DFT (PBEsol) run on MgV5O12 (space group C2), -2% uniaxial strain along [100] finished: volume = 13.1 Å³/atom
WC run on Sc2CoGa (space group P4/mmm) finished: volume = 16.4 Å³/atom
DFT (PBEsol) run on Mn2PtPdNi2 (space group P4/mmm), at a pressure of 4 GPa finished: volume = 12.7 Å³/atom
DFT-LDA run on ordered YSc0.5In0.5N2 (space group Cmmm) finished: volume = 12.8 Å³/atom
DFT (PBEsol) run on ordered ZnS0.5Te0.5 (space group R3m) finished: volume = 23.4 Å³/atom
PET-MAD-S 1.6 (machine-learned potential) run on CsZn4N2As (space group P4/mmm) finished: volume = 17.3 Å³/atom
mBEEF run on Pd2CuGa (space group P4/mmm) finished: volume = 13.5 Å³/atom
r2SCAN+rVV10 run on NiPtBi3 (space group P2_1/m), at a pressure of 2 GPa finished: volume = 22.4 Å³/atom
GAM run on CoNiAl2 (space group P4/mmm) finished: volume = 11.8 Å³/atom
DFT-LDA run on Pt5Ni4Au (space group P4/mmm) (remark: doubtful) finished: volume = 13.1 Å³/atom
DFT (PBEsol) run on In4NAs3 (space group Pmm2), under biaxial strain of +1.5% in the (001) plane finished: volume = 24.7 Å³/atom
HSE06+D3 run on C18H10Cl2 (space group P-1) finished: volume = 10.7 Å³/atom [lab value: volume 10.80 Å³/atom (293 K, diffraction)]
optB88-vdW run on Au5Al (space group P4/mmm), +1.6% biaxial strain in the (001) plane finished: volume = 17.9 Å³/atom
DFT (PBEsol) run on Fe3Co4Sn2 (space group P-3m1) finished: volume = 12.6 Å³/atom
SCAN run on SiGe (space group P-4m2), +1.5% biaxial strain in the (100) plane finished: volume = 21.7 Å³/atom
DFT (r2SCAN) run on La3Ag2NiGa2Sn (space group Amm2) finished: volume = 23.2 Å³/atom
DFT (r2SCAN) run on MgBe3Ge4P8 (space group C2), -1.5% biaxial strain in the (001) plane finished: volume = 18.2 Å³/atom
DFT (PBEsol) run on Ca3PbSe4 (space group P4/mmm) finished: volume = 26.3 Å³/atom
SevenNet-l3i5 (machine-learned potential) run on ZrNbC (space group P-3m1) finished: volume = 16.1 Å³/atom
GFN1-xTB (tight binding) run on ScTi5N6 (space group C2/m), at a pressure of 8 GPa finished: volume = 8.9 Å³/atom
PET-OMat-S (machine-learned potential) run on Bi5As4Te (space group Immm) finished: volume = 28.7 Å³/atom
DFT (PBEsol) run on InAl5P2As4 (space group P3m1), -1% biaxial strain in the (0001) plane finished: volume = 22.5 Å³/atom
DFT (r2SCAN) run on Ti2MoCo6Ni3 (space group R3m) finished: volume = 11.2 Å³/atom
r2SCAN+D3(BJ) run on WSSe (space group P-6m2), -0.5% biaxial strain in the (0001) plane finished: volume = 19.0 Å³/atom
DFT (r2SCAN) run on Zr5Ge3 (space group P6_3/mcm) finished: volume = 19.8 Å³/atom
hybrid DFT (HSE06) run on InGa3Al2As2Sb4 (space group P1) finished: volume = 27.9 Å³/atom
PET-OMAD-S+D3(BJ) (machine-learned potential) run on ordered AlP0.875As0.125 (space group Fmm2) finished: volume = 20.2 Å³/atom
hybrid DFT (HSE06) run on Ta2NbRe4 (space group C2/m) finished: volume = 15.9 Å³/atom
hybrid DFT (HSE06) run on ordered Mg0.4Cd0.6Se (space group I-4m2) finished: volume = 27.9 Å³/atom
GAM run on In2AlN2As (space group P3m1), +1% biaxial strain in the (0001) plane finished: volume = 18.8 Å³/atom
r2SCAN+D3(BJ) run on Ni3Nb2S8 (space group P-3m1) (remark: not the ground state) finished: volume = 19.9 Å³/atom
DFT (r2SCAN) run on YNaSn2S4 (space group P2/m) finished: volume = 23.6 Å³/atom